Task: estimate the GGA-PBEsol result for RbScS₂ (space group R3̄m).
Answer: bulk modulus K 52 GPa

Q: What does GGA-PBEsol give for YPd2Si2 (space group I4/mmm)?
A: The bulk modulus K is 145 GPa.

Q: What does PET-OMAD-S (machine-learned potential) give for rocksalt LaSe?
A: The bulk modulus K is 86 GPa.
Experiment gives it a bulk modulus of 74 GPa (powder, synchrotron X-ray diffraction in a diamond anvil cell).

Task: estimate the SevenNet-l3i5 (machine-learned potential) result for ZrSiC₂ (space group R3m) (remark: doubtful: the cell is unstable against strain in DFT).
Answer: bulk modulus K 151 GPa

Q: What does GGA-PBEsol give for CrW (space group Pm3̄m)?
A: The bulk modulus K is 305 GPa.

Q: What does GGA-PBEsol give for ScInN2 (space group P3m1)?
A: The bulk modulus K is 139 GPa.

Task: estimate the GGA-PBEsol result for RuIr (space group P-6m2).
Answer: bulk modulus K 373 GPa

Task: estimate the PET-OMAD-S (machine-learned potential) result for In₄P₃Sb (space group I4̄2m).
Answer: bulk modulus K 57 GPa

Q: What does DFT-LDA give for rock-salt SrTe (space group Fm-3m)?
A: The bulk modulus K is 39 GPa.
In experiments on it, the bulk modulus is 40 GPa.

Task: estimate the PET-OMAD-S (machine-learned potential) result for cubic ZrC (at 12 GPa).
Answer: bulk modulus K 258 GPa
In the lab, ZrC (NaCl type (B1), Fm-3m) at ambient pressure shows a bulk modulus of 214.2 GPa (298 K, porous sample, density 6.118 g/cm3).

Q: What does GGA-PBEsol give for In₂PSb (space group R3m)?
A: The bulk modulus K is 51 GPa.

Q: What does GGA-PBEsol give for rocksalt PbTe (space group Fm3̄m) (at 1 GPa)?
A: The bulk modulus K is 50 GPa.
In the lab, PbTe (cubic, Fm-3m) at ambient pressure shows a bulk modulus of 39 GPa (298 K).

Q: What does GGA-PBEsol give for LiIrAl₂ (space group Fm3̄m)?
A: The bulk modulus K is 146 GPa.

Q: What does GGA-PBEsol give for MoSi2-type AlAu₂ (space group I4/mmm)?
A: The bulk modulus K is 155 GPa.

Task: estimate the SevenNet-l3i5 (machine-learned potential) result for TaNb₂CN₂ (space group P6̄m2).
Answer: bulk modulus K 326 GPa

Q: What does DFT-LDA give for TaMoC2 (space group P-3m1)?
A: The bulk modulus K is 348 GPa.